According to r2SCAN+rVV10, Bi2TiO5 in I4mm has a formation energy from the elements of -1.98 eV/atom.
According to PBE, HfGeTe in P4/nmm, tetragonal has a ρ_calc of 9.68 g cm⁻³, a formation energy with respect to competing phases of 10 meV per atom, an E_coh of 4.84 eV/atom and a DOS at EF of 0.15 per eV per atom. Experiment gives it a density of 9.88 g/cm³ (tetragonal, X-ray density).
According to r2SCAN+D4, demicheleite-(I) (BiSI) in Pnma has a mean atomic volume of 31.4 Å³/atom. When it is measured, the volume is 29.62 Å³/atom (diffraction).
According to r2SCAN+rVV10, MgScTi2O6 in R3 has a mean atomic volume of 10.5 Å³/atom.
According to r2SCAN+rVV10, Te₆BrCl₂ in Cm, monoclinic has a formation energy from the elements of -0.27 eV/atom.
According to PBE, TmCuP₂Se₆ in P31c, trigonal (remark: 4f moments left out) has a total magnetic moment per atom of 0.00 μ_B/atom.
According to r2SCAN, PtTiS2 in R-3m has a bulk elastic modulus of 106 GPa.
According to r2SCAN+U, Fe₂CrCl₆ in Pnnm, orthorhombic has a maximum local moment m_max of 3.58 μB, a magnetic polarization J of 0.00 T and a magnetic energy difference ΔE = E_other − EFM (lowest-energy other order) of -31 meV per magnetic atom.
According to HSE06, Ba₃Cd₂O₃S₂ in R3m, rhombohedral has a calculated min. direct gap of 3.21 eV.
According to r2SCAN, Mn₇Ir₆ in I4/mmm, tetragonal has a formation energy from the elements of -0.45 eV/atom.
At the r2SCAN level, NaFe₄Au₃O₁₂ in Cc, monoclinic shows a ρ_calc of 8.12 g cm⁻³, an E_coh of 4.24 eV/atom and a DOS at EF of 0.142 per eV per atom.
At the r2SCAN+D4 level, Au₃IrI₆ in P312, trigonal shows a formation energy from the elements of -0.09 eV/atom.
According to r2SCAN+rVV10, Cs₂Zn₃S₄ in Ibam, orthorhombic has a ρ_calc of 4.34 g cm⁻³, a formation energy with respect to competing phases of -40 meV per atom and an E_coh of 3.29 eV/atom. Experimentally, it has a density of 4.22 g/cm³ (Cs2Mn3S4 type, directly measured density).
At the r2SCAN level, Ca₂CoNi₃ in R3̄m, rhombohedral shows a ρ_calc of 5.69 g cm⁻³, a formation energy with respect to competing phases of 51 meV per atom, an E_coh of 3.86 eV/atom and a DOS at EF of 0.62 per eV per atom.
At the r2SCAN level, KCo2AsTe in I4mm shows a ρ_calc of 5.46 g cm⁻³, a formation energy with respect to competing phases of 188 meV per atom, an E_coh of 3.39 eV/atom and a DOS at EF of 0.65 per eV per atom.
According to r2SCAN, HBO₂ in Cc, monoclinic has a formation energy from the elements of -1.94 eV/atom. Experiment gives (HBO2)3 (orthorhombic, Pnma) a formation enthalpy of -2368 kJ/mol.
At the r2SCAN level, Ru2ZrSb in I4/mmm shows a formation energy from the elements of -0.49 eV/atom.
At the LAK level, Li4SrP2 in R-3m shows a mean atomic volume of 17.9 Å³/atom.
At the r2SCAN+rVV10 level, NiTcI6 in P42/m shows a ρ_calc of 5.31 g cm⁻³, a formation energy with respect to competing phases of 41 meV per atom and an E_coh of 2.75 eV/atom.
According to r2SCAN+U+rVV10, LiMnPO₄·6H₂O in R3, rhombohedral has a mean atomic volume of 8.1 Å³/atom.
At the r2SCAN level, Ba₂PdO₄ in I4/mmm, tetragonal shows a formation energy from the elements of -1.98 eV/atom.
At the r2SCAN level, Lu₄Ta₂O₁₁ in Cm, monoclinic shows a ρ_calc of 10.05 g cm⁻³, a formation energy with respect to competing phases of 31 meV per atom and an E_coh of 7.39 eV/atom.
At the PBE level, hemimorphite (Zn₄Si₂O₇(OH)₂·H₂O) shows a total magnetic moment per atom of 0.00 μ_B/atom.
According to r2SCAN, LiAuIn₂Te₄ in I4̄, tetragonal has a formation energy from the elements of -0.53 eV/atom.
According to HSE06, K₂SiAs₂ in Ibam, orthorhombic has a calculated electronic band gap of 1.70 eV.
At the r2SCAN level, Hg₃Ga₆S₁₁ in P1, triclinic shows a mean atomic volume of 23.6 Å³/atom.
At the r2SCAN+D4 level, SiHI2F in P21/m shows a total magnetic moment per atom of 0.00 μ_B/atom.
At the PBEsol level, ZrVCo in Pnma, orthorhombic shows a ρ_calc of 7.39 g cm⁻³ and a DOS at EF of 0.89 per eV per atom.
According to r2SCAN, NiMoF6 in Fm-3m has a maximum local moment m_max of 1.73 μB, a magnetic polarization J of 0.38 T and a magnetic energy difference ΔE = E_other − EFM (lowest-energy other order) of 7 meV per magnetic atom.
According to PBE, hexagonal Cr₂N (spin polarisation off) has a mean atomic volume of 9.7 Å³/atom. Experiment gives Cr2N (P-31m) a volume of 9.97 Å³/atom (diffraction).
At the r2SCAN+D4 level, (CNCl)(CCl₄) in P3m1, trigonal shows a mean atomic volume of 27.1 Å³/atom.
According to r2SCAN, LiMnCrBr₆ in R3, rhombohedral has a calculated min. direct gap of 1.58 eV.